compound; space group; case; functional; remark; result; experiment
Ge2Sc2S2Te3; Cm; under 1.5 GPa; PBE; -; volume 26 Å³ per atom; -
CuAu-I ordered GaInAs2; P-4m2; -; PBEsol; -; theoretical band gap 0.0 eV; Ga0.5In0.5As (alloy, F-43m): band gap = 0.72 eV (polycrystal, 300 K, direct, n = 5e16 to 2.5e18 cm-3, photoconductivity)
MoReO6; P21/m; -; r2SCAN; -; density of states within about 0.4 eV of the Fermi level 0.172 states/eV per atom; -
fluorite-type lutetium dihydride; Fm-3m; +1% equibiaxial strain in (111); CHGNet 0.3.0 (machine-learned potential); without LO-TO splitting; highest zone-center phonon frequency 793 cm⁻¹; unstrained LuH2 (Fm-3m): highest zone-centre phonon = 1200 cm⁻¹ (powder, Raman spectroscopy)
AgAlSi2N4; I-4; -; PET-OMAD-S+D3(BJ) (machine-learned potential); -; lowest optical phonon at the zone centre (negative if imaginary) 121.5 cm⁻¹; -
Hf3SiSe8; C2/m; -; HSE06; -; theoretical band gap 0.0 eV; -
Mg2PbSnS4; Cmmm; -; PBEsol; without LO-TO splitting; highest zone-center phonon frequency 273 cm⁻¹; -
Ni2PtRuZr2Si4; C222; -; PBEsol; -; density of states within about 0.2 eV of the Fermi level 0.498 states/eV per atom; -
sodium aluminium hydride; I41/a; (001)-plane biaxial strain: -4.5%, cell clamped out of plane; PBE; -; static dielectric constant 10; -
PdNi7; P2/m; -; MEAM (force field); -; volume 12 Å³ per atom; -
CrMo2NbN4; P-3m1; -; WC; -; theoretical band gap 0.0 eV; -
Cu2Pt; P-3m1; -; LDA; doubtful; mean Fermi velocity 8.344 10⁵ m/s; -
CoFe7; P2/m; -; r2SCAN; doubtful: it includes the strain energy of another functional's geometry; formation energy 0.0 eV per atom; -
Al2SeS; Pmn21; +0.5% strain applied along the [001] axis; HSE06@PBE; -; theoretical band gap 2.5 eV; -
GdNiTl4; Cmcm; -; PBE+U; -; formation energy 0.0 eV per atom; -
monoclinic ZrO2; P21/c; -3% biaxial strain in the (001) plane; PBE; -; "energy relative to the unstrained cell 25.83 meV/atom; mean in-plane stress, positive in tension -11.38 GPa"; -
CuAu-ordered AlGaAs2; P-4m2; +3% biaxial strain in the (110) plane, other dimensions held; r2SCAN; -; theoretical smallest direct gap 1.079 eV; -
HgCo3Mn4O12; Im-3; -; PBE+U; -; net magnetic moment 1.1 μB per atom; -
InBi; P63/mmc; -; PBE; doubtful: it includes the strain energy of another functional's geometry; energy relative to the P4/nmm structure 87.02 meV/atom; -
AlNbTiC; P-3m1; P-3m1 site ordering, fraction of unlike pairs = 17%; WC; doubtful: it includes the strain energy of another functional's geometry; formation energy -0.7 eV per atom; -
TiSiO4; P-3m1; -; MACE-MPA-0 (machine-learned potential); -; volume 21 Å³ per atom; -
Ge6TeS2Se3; Cm; -; PBE; -; formation energy -0.2 eV per atom; -
MnLi6Cl8; Fm-3m; -; RPBE; -; formation energy -1.7 eV per atom; -
SnSi3C4; P3m1; -; LDA; -; theoretical smallest direct gap 2.565 eV; -